Within G0W0 from r²SCAN, Mg2ZnTe3 (Cc) is found to have a calculated band gap by G0W0 of 3.53 eV.

KZn4As2P (R-3m) was studied in G0W0 from r²SCAN, where its calculated band gap by G0W0 equals 0.59 eV.

Within G0W0 from r²SCAN, hexagonal potassium pyrophosphate (P63/mmc) is found to have a calculated band gap by G0W0 of 7.16 eV.

K2NiF4-type barium orthostannate was studied in G0W0 from r²SCAN, where its calculated band gap by G0W0 equals 4.75 eV.

Within G0W0 from r²SCAN, monoclinic Ba2ZnSi2O7 (C2/c) is found to have a calculated band gap by G0W0 of 7.11 eV.

Within G0W0 from r²SCAN, ZrO2 (Pca21) is found to have a calculated band gap by G0W0 of 5.82 eV. Experiment gives ZrO2 (phase not stated) a band gap of 5.6 eV.

Within G0W0 from r²SCAN, cubic Zn3BeTe4 (zinc beryllium telluride) (P-43m) is found to have a calculated band gap by G0W0 of 3.16 eV.

Within G0W0 from r²SCAN, BaBe2Si2O7 (Pmn21) is found to have a calculated band gap by G0W0 of 9.20 eV.

cubic In7AlAs8 (indium aluminum arsenide) (F-43m) was studied in G0W0 from r²SCAN, where its calculated band gap by G0W0 equals 0.69 eV.

monoclinic GePN3 (P21) was studied in G0W0 from r²SCAN, where its calculated band gap by G0W0 equals 6.05 eV.

Within G0W0 from r²SCAN, zircon-type yttrium orthovanadate (against: water) is found to have a calculated band gap by G0W0 of 5.21 eV. Experimentally, it has a band gap of 3.8 eV.

orthorhombic Ba2SiO4 (Pnma) was studied in G0W0 from r²SCAN, where its calculated band gap by G0W0 equals 7.48 eV.

rhombohedral Zn4TeSe3 (R3m) was studied in G0W0 from r²SCAN, where its calculated band gap by G0W0 equals 1.82 eV.

Within G0W0 from r²SCAN, sillenite Bi12TiO20 is found to have a calculated band gap by G0W0 of 3.66 eV. In the lab, it shows a band gap of 3.1 eV (optical absorption edge).

Within G0W0 from r²SCAN, orthorhombic lithium indium diselenide is found to have a calculated band gap by G0W0 of 3.13 eV. Experiment gives LiInSe2 (Pna21) a band gap of 2.83 eV (298 K).

cubic Sc2Ti2O7 (scandium titanium oxide) (Fd-3m) was studied in G0W0 from r²SCAN, where its calculated band gap by G0W0 equals 4.16 eV.